{"formula": "tetragonal WMoCr", "sg": "P4/nmm, No. 129", "case": "(100) slab, film thickness 7.6 Å", "xc": "GGA-PBEsol", "calculated electronic band gap [eV]": 0.00}
{"formula": "monoclinic Mo₂N₃", "sg": "Cm, No. 8", "case": "(010) slab, film thickness 12.8 Å", "xc": "HISS", "calculated electronic band gap [eV]": 0.24}
{"formula": "Nb5Mo4", "sg": "P-3m1", "case": "(0001) surface, 8.3 Å film", "xc": "HSE06", "calculated electronic band gap [eV]": 0.00}
{"formula": "In5As2Sb3", "sg": "Imm2", "case": "(100) surface, 9.0 Å film", "xc": "PBEsol+D3", "calculated electronic band gap [eV]": 0.88, "measured": "bulk InAs0.4Sb0.6 (alloy, F-43m): optical gap 0.1 eV (298 K, approximate composition of gap minimum; may be raised by Moss-Burstein shift, optical absorption)"}
{"formula": "tetragonal HfTa₄Nb₅", "sg": "P4/mmm, No. 123", "case": "(101) slab, film thickness 6.4 Å", "xc": "r2SCAN+D3(BJ)-ATM+SOC", "calculated electronic band gap [eV]": 0.00}
{"formula": "orthorhombic ordered Cd₀.₄Zn₀.₆S₀.₆Se₀.₄", "sg": "Imm2, No. 44", "xc": "HSEsol+SOC", "calculated electronic band gap [eV]": 1.94}
{"formula": "orthorhombic TaNbMoP₃", "sg": "Amm2, No. 38", "xc": "TASK", "calculated electronic band gap [eV]": 0.00}
{"formula": "Fe4CoPdNi2", "sg": "I4mm", "case": "(100) surface, 3.6 Å film", "xc": "r²SCAN", "calculated electronic band gap [eV]": 0.00}
{"formula": "Zr6RuIn", "sg": "R-3", "case": "(10-10) surface, 9.3 Å film", "xc": "optB88-vdW", "calculated electronic band gap [eV]": 0.00}
{"formula": "cubic TaRuCoZn", "sg": "F4̄3m, No. 216", "case": "(110) slab, film thickness 4.2 Å", "xc": "HSE06", "calculated electronic band gap [eV]": 0.00}
{"formula": "monoclinic tungsten diphosphide", "case": "(100) slab, film thickness 11.1 Å", "xc": "r²SCAN", "calculated electronic band gap [eV]": 0.00, "measured": "bulk WP2 (Cmc21): band gap 0 eV (a metal, no gap)"}
{"formula": "rhombohedral KIrS₂", "sg": "R3m, No. 160", "case": "(112̄0) slab, film thickness 16.6 Å", "xc": "GGA-PBEsol", "calculated electronic band gap [eV]": 0.45}
{"formula": "Co₂Ag₂Cu", "case": "film, in (001) orientation,, ≈11-Å-thick layer with the outermost Ag substituted by Ru, indices in the ordered crystal's lattice basis", "xc": "GGA-PBEsol", "calculated electronic band gap [eV]": 0.00}
{"formula": "monoclinic Ti₂V₂C₃", "sg": "C2/m, No. 12", "xc": "HISS", "calculated electronic band gap [eV]": 0.00}
{"formula": "PdAl", "case": "film, in (110) orientation,, approximately 10 Å thick", "xc": "r²SCAN", "calculated electronic band gap [eV]": 0.00}
{"formula": "orthorhombic NiSn₂", "sg": "Pnma, No. 62", "case": "(010) slab, film thickness 4.0 Å", "xc": "r2SCAN+rVV10", "calculated electronic band gap [eV]": 0.00}
{"formula": "orthorhombic zinc monoxide", "sg": "Pbca, No. 61", "xc": "GGA-PBEsol", "calculated electronic band gap [eV]": 0.74, "measured": "ZnO (hexagonal): band gap 3.3 eV (298 K, direct, approximate)"}
{"formula": "K₂CdSiTe₄", "case": "film, in (100) orientation,, ≈13-Å-thick layer with the outermost Te substituted by S, indices in the ordered crystal's lattice basis", "xc": "HSE12s", "calculated electronic band gap [eV]": 2.41}
{"formula": "tetragonal MgPt₄Ni₄", "sg": "I4/mmm, No. 139", "xc": "HSE06", "calculated electronic band gap [eV]": 0.00}
{"formula": "hexagonal ZrCoZn", "sg": "P6̄2m, No. 189", "case": "(101̄0) slab, film thickness 17.6 Å", "xc": "HSE06", "calculated electronic band gap [eV]": 0.00}
{"formula": "triclinic Mg₂In₂La₂PtLi", "sg": "P1, No. 1", "xc": "r2SCAN+rVV10", "calculated electronic band gap [eV]": 0.00}
{"formula": "cubic Mg₂AuAg", "sg": "Fm3̄m, No. 225", "case": "(110) slab, film thickness 6.9 Å", "xc": "HSE06", "calculated electronic band gap [eV]": 0.00}
{"formula": "Sc2HfGe2", "sg": "P4/mbm", "case": "(100) surface, 14.2 Å film", "xc": "r2SCAN+SOC", "calculated electronic band gap [eV]": 0.00}
{"formula": "Ta4W4Mo3", "sg": "C2/m", "case": "(110) surface, 8.9 Å film", "xc": "LDA", "calculated electronic band gap [eV]": 0.00}
{"formula": "Au3Ag2In", "sg": "Pmmn", "case": "(100) surface, 7.2 Å film", "xc": "HSE06", "calculated electronic band gap [eV]": 0.00}
{"formula": "GaAl3N3Sb", "sg": "P3m1", "case": "sheet, 1 layer", "xc": "LDA", "calculated electronic band gap [eV]": 0.00}
{"formula": "V3Mo", "case": "(100) film, about 9 Å thick ({100} on the underlying cubic axes)", "xc": "HISS", "calculated electronic band gap [eV]": 0.00}
{"formula": "VRu", "case": "film, in (110) orientation,, ≈13 Å thick, Ru → Co substitution at the outermost Ru sites", "xc": "r²SCAN", "calculated electronic band gap [eV]": 0.00}
{"formula": "Sc3Mn2IrSn3", "sg": "Amm2", "xc": "GGA-PBEsol", "calculated electronic band gap [eV]": 0.00}
{"formula": "monoclinic ordered MoSe₁.₅Te₀.₅", "sg": "Pm, No. 6", "case": "free-standing 2D crystal, number of layers: 1", "xc": "HSE06+D3(BJ)", "calculated electronic band gap [eV]": 0.28, "measured": "MoSe1.5Te0.5 (alloy, P63/mmc): optical gap 1.42 eV (1 layer, photoluminescence peak)"}
{"formula": "orthorhombic Cd₃Se₂Te", "sg": "Imm2, No. 44", "case": "(010) slab, film thickness 13.2 Å", "xc": "r²SCAN", "calculated electronic band gap [eV]": 1.38}
{"formula": "monoclinic KGaSe₂", "sg": "C2/c, No. 15", "case": "(001) slab, film thickness 21.4 Å", "xc": "HISS", "calculated electronic band gap [eV]": 3.78}